{"formula": "ordered W0.5Mo0.5S2", "sg": "P-6m2", "case": "+2% biaxial (0001) strain at constant perpendicular cell length", "xc": "DFT-HSE06", "theoretical band gap [eV]": 1.04, "experimental value": "unstrained W0.5Mo0.5S2 (alloy, P63/mmc): band gap = 1.4 eV (photoluminescence at ambient conditions)"}
{"formula": "Al1 Ga1 N6 Sc4", "sg": "C2/m", "xc": "DFT-PBE", "volume [Å³ per atom]": 10.7}
{"formula": "4H-silicon carbide", "sg": "P63mc", "case": "+2% biaxial (0001) strain at constant perpendicular cell length", "xc": "DFT-PBE", "hole mass (harmonic mean over directions) [m_e]": 0.507, "energy relative to the unstrained cell [meV/atom]": 14.63, "mean in-plane stress, positive in tension [GPa]": 10.77, "experimental value": "unstrained SiC (4H, P63mc): hole mass = 1 m_e (density-of-states)"}
{"formula": "PbSrSn2O6", "sg": "P4mm", "xc": "DFT-PBE", "theoretical band gap [eV]": 0.98}
{"formula": "Cl1 Cs1 H1 K1", "sg": "P4mm", "case": "+2.4% [001] uniaxial strain, lateral dimensions fixed", "xc": "GW (G0W0@PBE)", "theoretical band gap [eV]": 5.25}
{"formula": "Cl1 In1 Li1 P1", "sg": "R3m", "xc": "PBE+D3(BJ)", "mean electron mass [electron masses]": 0.46}
{"formula": "kotulskite (PdTe)", "sg": "P63/mmc", "xc": "vdW-DF-C09", "volume [Å³ per atom]": 21.6, "experimental value": "volume = 21.17 Å³/atom (diffraction)"}
{"formula": "germanium dioxide", "sg": "I41/amd", "xc": "DFT (LDA)", "energy of formation [eV per atom]": -1.95, "experimental value": "GeO2 (phase not stated): formation enthalpy = -580 kJ/mol, or -2.004 eV/atom (298 K)"}
{"formula": "Ge1 Hf1 O8 Si1 Zr1", "sg": "I-4m2", "xc": "DFT-PBE", "mean electron mass [electron masses]": 1.49}
{"formula": "Mg3Cd4S2Se5", "sg": "R3m", "xc": "PET-OMAD-S (machine-learned potential)", "elastic constant C44 [GPa]": 12.13}
{"formula": "Ba1 O6 Sr1 Zr2", "sg": "R3m", "xc": "rigid-ion Morse (force field)", "remark": "doubtful", "bulk modulus [GPa]": 181}
{"formula": "CuPb4Se4S4", "sg": "R3m", "xc": "PET-OMAD-S (machine-learned potential)", "energy of formation [eV per atom]": -0.10}